Ta [Im-3m] by SevenNet-0 (machine-learned potential) → longitudinal speed of sound in a polycrystal 3.598 km/s, transverse speed of sound in a polycrystal 0.811 km/s, elastic Debye temperature 104.7 K; vs measured: longitudinal speed of sound = 4100 m/s (bcc), transverse speed of sound = 2036 m/s, or 2.036 km/s (293 K), Debye temperature = 240 K (compiled low-temperature limit)
Mg8Ga2SnPb [I4/mmm] by DFT (PBEsol) → longitudinal speed of sound in a polycrystal 4.475 km/s, transverse speed of sound in a polycrystal 2.563 km/s, elastic Debye temperature 293.4 K
Ba2IrO6 [Fm-3m] by SevenNet-l3i5 (machine-learned potential) → longitudinal speed of sound in a polycrystal 3.285 km/s, transverse speed of sound in a polycrystal 1.585 km/s, elastic Debye temperature 210.3 K
CrMo2C2 [C2/m] by r2SCAN meta-GGA → longitudinal speed of sound in a polycrystal 7.243 km/s, transverse speed of sound in a polycrystal 3.903 km/s, elastic Debye temperature 581.6 K
InAl3P2SbAs [Cm] by PET-MAD-S 1.6 (machine-learned potential) → longitudinal speed of sound in a polycrystal 5.343 km/s, transverse speed of sound in a polycrystal 2.981 km/s, elastic Debye temperature 340.8 K
Co2Pt6Ni [Fmmm] by DFT (PBEsol) → longitudinal speed of sound in a polycrystal 4.777 km/s, transverse speed of sound in a polycrystal 2.493 km/s, elastic Debye temperature 347.4 K
Y5ScRh3Pd3 [Imm2] by DFT (PBEsol) → longitudinal speed of sound in a polycrystal 4.526 km/s, transverse speed of sound in a polycrystal 2.160 km/s, elastic Debye temperature 268.7 K
Cu3AgO4 [Fmmm] by DFT (PBEsol) → longitudinal speed of sound in a polycrystal 5.232 km/s, transverse speed of sound in a polycrystal 1.774 km/s, elastic Debye temperature 265.9 K